Crystal  Symmetry  System  observed  Method  Calculated band gap [eV]
BaZrO3  I4/mcm, No. 140  +3% biaxial strain in the (001) plane, other dimensions held  unstrained BaZrO3 (Pm-3m): band gap 5.1 eV (powder, UV-vis diffuse reflectance)  HSE06  4.5
TeSeO4  Ima2, No. 46  -  -  HSE06  4.3
InAl3N3As  R3m, No. 160  +1.5% biaxial strain in the (0001) plane, other dimensions held  -  LDA  0.0
ordered Zn0.5Cd0.5P2  Pc, No. 7  +4.5% shear strain between [010] and [001]  -  HISS  2.3
ScHfRuNi  F-43m, No. 216  -  -  PBEsol  0.0
O  Cmcm, No. 63  at 6 GPa  -  HSE06+D3  2.0
RuCuAl2  Cm  -  -  HSE06  0.0
AlPS4  I-4, No. 82  -  -  RS-DDH  3.7